DFT results

Compound	Symmetry	Case	Functional	Remark	Result	experimental value
orthorhombic Mg$_2$ZnO$_3$	Immm	under biaxial strain of +4.5% in the (001) plane, other dimensions fixed	PBEsol	-	static dielectric constant 22.2	-
monoclinic H$_2$PbNi$_2$As$_2$O$_{10}$	C2/m	-	PBE	not the ground state	magnetic moment 0.12 μB/atom	-
LiSrNb2O6	Cmmm	-	r2SCAN	-	volume 12.4 Å³/atom	-
monoclinic TiPdSi$_2$	P2$_1$/m	-	optB88-vdW	-	volume 15.5 Å³/atom	-
MnP-type nickel monosilicide	Pnma	[100]–[001] shear strain: +4.5%	PBE	doubtful: the k-mesh, or the interpolation on it, may be too coarse	density of states within about 0.2 eV of the Fermi level 0.288 states/eV per atom	-
Mo$_3$S$_4$Se$_2$	-	two-dimensional crystal, strained -1% along both in-plane axes	PBE	-	theoretical smallest direct gap 1.915 eV	-
Pb$_2$SSe	-	two-dimensional crystal	PBE	-	lowest optical phonon at the zone centre (negative if imaginary) 29.15 cm⁻¹	-
tetragonal CoPtSi$_2$	P4mm	-	PBEsol	doubtful	density of states within about 0.2 eV of the Fermi level 0.491 states/eV per atom	-
Zn4S3Se	P3m1	-1% biaxial strain in the (0001) plane	PBE	-	electron effective mass 0.15 m_e	-
rhombohedral KLiTa$_2$O$_6$	R3	(0001) biaxial strain, ε = +1.5%	PBEsol	-	energy relative to the unstrained cell 2.325 meV/atom; mean in-plane stress, positive in tension 2.438 GPa	-
cubic TiLi$_3$	Pm-3m	-	PBEsol	-	density of states within about 0.2 eV of the Fermi level 1.800 states/eV per atom; mean Fermi velocity 1.183 10⁵ m/s	-
tetragonal Tb$_2$CoAl$_{10}$	I4/mmm	-	PBE	-	formation energy -0.31 eV/atom	-
orthorhombic ScInN$_2$	Pmmn	-	PBE	-	volume 12.2 Å³/atom	-
hexagonal GaInN$_2$	P-6m2	-	PBE	-	volume 13.9 Å³/atom	-
In2AlGaO6	R3	at 6 GPa	PBEsol	-	change in volume -3.188 %	-
trigonal CdZnSeTe	P3m1	-	PBE	-	volume 29.5 Å³/atom	-
chrysoberyl (beryllium aluminate)	-	-	PBE	-	volume 8.4 Å³/atom	volume 8.14 Å³/atom (diffraction)
hexagonal CaMg$_4$Y	P-6m2	(0001) biaxial strain, ε = -0.8%	r2SCAN	doubtful: it includes the strain energy of another functional's geometry	energy relative to the unstrained cell 2.511 meV/atom	-
cubic CuIn$_2$	Fm-3m	-	r2SCAN	-	volume 20.8 Å³/atom	-
ScYAl2O6	P-3m1	-3% biaxial strain in the (0001) plane, other dimensions held	PET-OMat-S (machine-learned potential)	-	energy relative to the unstrained cell 27.16 meV/atom; mean in-plane stress, positive in tension -13.72 GPa	-
SrZrTe$_6$	-	two-dimensional crystal, strained +0.75% along both in-plane axes	AM05	-	density of states within about 0.2 eV of the Fermi level 0.401 states/eV per atom	-
tetragonal Ba$_2$SnPbO$_6$	I4/mmm	-	PBE	-	theoretical band gap 0.00 eV	-
trigonal Ti$_2$SbAsTe$_5$	P3m1	-	rev-vdW-DF2	-	volume 26.6 Å³/atom	-
orthorhombic Al$_2$TaNbO$_8$	Pnc2	(100) biaxial strain, ε = +0.75%	PBEsol	-	theoretical band gap 2.91 eV	-
tetragonal zirconia	P4$_2$/nmc	[110] axis strained uniaxially by +2%	PBEsol	-	theoretical smallest direct gap 3.920 eV	ZrO2 (tetragonal, P42/nmc): smallest direct gap 5.87 eV (film, nanostructure, 5 nm layers in Al2O3 nanolaminate, Al2O3 absorption subtracted, optical transmission and reflection)
Tl$_2$ClI	-	two-dimensional crystal, strained +6% along both in-plane axes	PBE	-	energy relative to the unstrained cell 24.83 meV/atom; mean in-plane stress, positive in tension 0.936 N/m	-
rhombohedral SnGeC$_{12}$	R3m	-	GFN1-xTB (tight binding)	-	theoretical band gap 0.00 eV	-
MgCu2O4	I41/a	at 1.5 GPa	PBE	-	volume 9.9 Å³/atom	-
cubic perovskite yttrium orthoaluminate	-	-	r2SCAN	-	formation energy -3.53 eV/atom	YAlO3 (perovskite, Pnma): formation enthalpy -1813.4 kJ/mol (298 K)
orthorhombic HfZrTi$_2$O$_8$	Pmm2	[001] axis strained uniaxially by +1.2%	AM05	-	theoretical band gap 2.06 eV	-
hexagonal WMoS$_4$	P-6m2	-	rev-vdW-DF2	-	lowest optical phonon at the zone centre (negative if imaginary) 28.87 cm⁻¹	-
Si4GeSn3	R3m	-	PBEsol	-	lattice constant a 4.124 Å; lattice constant c 41.18 Å; density 4.445 g/cm³; mean distance to the nearest neighbour 2.489 Å; shortest distance from Si to its first shell of neighbours 2.353 Å; longest distance from Si to its first shell of neighbours 2.586 Å	-